1. Sr$_{2}$CuO$_{3}$ (#71): r2SCAN meta-GGA density 5.455 g/cm³, mean distance to the nearest neighbour 2.138 Å, lattice constant a 3.516 Å, lattice constant b 3.934 Å, lattice constant c 12.62 Å, mean distance from the Cu site to its 4 nearest neighbours 1.957 Å [experimental value: a = 3.503, b = 3.916, c = 12.716 Å (diffraction, on the paper's own axes)]
2. L10 PtZn: DFT (PBEsol) density 15.49 g/cm³, mean distance to the nearest neighbour 2.651 Å, lattice constant a 2.838 Å, lattice constant c 3.466 Å, mean distance from the Pt site to its 12 nearest neighbours 2.714 Å [experimental value: a = 2.864, c = 3.51 Å (diffraction)]
3. RbInSe$_{2}$ (#166): DFT (PBEsol) density 5.259 g/cm³, mean distance to the nearest neighbour 2.937 Å, lattice constant a 4.082 Å, lattice constant c 23.52 Å, mean distance from the Rb site to its 6 nearest neighbours 3.385 Å
4. rock-salt CsBr (Fm-3m): DFT (PBEsol) density 3.784 g/cm³, mean distance to the nearest neighbour 3.601 Å, lattice constant a 7.202 Å, mean distance from the Br site to its 6 nearest neighbours 3.601 Å [experimental value: a = 7.23 Å (β, rock-salt); CsBr (CsCl type, Pm-3m): density 4.43 g/cm³]
5. fluorite-type AuIn$_{2}$, under uniaxial strain of -1% in the [110] direction: DFT (PBEsol) density 10.19 g/cm³, mean distance to the nearest neighbour 2.821 Å, shortest distance from In to its first shell of neighbours 2.821 Å, longest distance from In to its first shell of neighbours 2.832 Å, mean transverse strain 0.362 % [experimental value: unstrained AuIn2 (Fm-3m): density 10.3 g/cm³]
6. Be$_{2}$SeS (#115): DFT (PBEsol) density 3.454 g/cm³, mean distance to the nearest neighbour 2.140 Å, mean distance from Se to its 4 nearest neighbours 2.201 Å, mean distance from S to its 4 nearest neighbours 2.120 Å
7. TaSi3C4 (P3m1): r2SCAN meta-GGA density 5.756 g/cm³, mean distance to the nearest neighbour 1.919 Å, lattice constant a 3.137 Å, lattice constant c 10.61 Å, mean distance from the Ta site to its 4 nearest neighbours 2.069 Å
8. TaRuRhAl (#99): r2SCAN meta-GGA density 11.77 g/cm³, mean distance to the nearest neighbour 2.617 Å, lattice constant a 3.002 Å, lattice constant c 6.448 Å, mean distance from the Ta site to its 14 nearest neighbours 2.880 Å
9. Pd$_{2}$CuSb (#156): DFT (PBEsol) density 10.09 g/cm³, mean distance to the nearest neighbour 2.616 Å, lattice constant a 3.074 Å, lattice constant c 8.013 Å, mean distance from the Sb site to its 12 nearest neighbours 2.882 Å
10. NaNCS (#160): DFT (PBEsol) density 1.713 g/cm³, mean distance to the nearest neighbour 1.642 Å, lattice constant a 4.058 Å, lattice constant c 16.53 Å, mean distance from the S site to its first shell of neighbours 1.617 Å [experimental value: NaNCS (Pnma): density 1.73 g/cm³]
11. fluorite-type NiSi$_{2}$, under uniaxial strain of -0.75% in the [001] direction: DFT (PBEsol) density 4.880 g/cm³, mean distance to the nearest neighbour 2.333 Å, shortest distance from Si to its first shell of neighbours 2.333 Å, longest distance from Si to its first shell of neighbours 2.333 Å, mean transverse strain 0.323 % [experimental value: unstrained NiSi2 (Fm-3m): density 4.83 g/cm³]
12. Ta$_{2}$WCu (#123): DFT (PBEsol) density 16.16 g/cm³, mean distance to the nearest neighbour 2.727 Å, lattice constant a 3.237 Å, lattice constant c 5.975 Å, mean distance from the Cu site to its 8 nearest neighbours 2.720 Å
13. CuWMoAl (#216): DFT (PBEsol) density 10.68 g/cm³, mean distance to the nearest neighbour 2.655 Å, lattice constant a 6.130 Å, mean distance from the Cu site to its 8 nearest neighbours 2.655 Å
14. Al$_{3}$N$_{2}$P (#156): DFT (PBEsol) density 2.936 g/cm³, mean distance to the nearest neighbour 1.968 Å, lattice constant a 3.294 Å, lattice constant c 8.424 Å, mean distance from the Al site to its first shell of neighbours 1.960 Å
15. TiWAlC (P63mc): DFT (PBEsol) density 8.546 g/cm³, mean distance to the nearest neighbour 2.262 Å, lattice constant a 2.994 Å, lattice constant c 13.55 Å, mean distance from the Al site to its 12 nearest neighbours 2.899 Å
16. SrCdO2 (P4/mmm): DFT (PBEsol) density 6.444 g/cm³, mean distance to the nearest neighbour 2.451 Å, mean distance from Cd to its 6 nearest neighbours 2.463 Å, mean distance from Sr to its 6 nearest neighbours 2.463 Å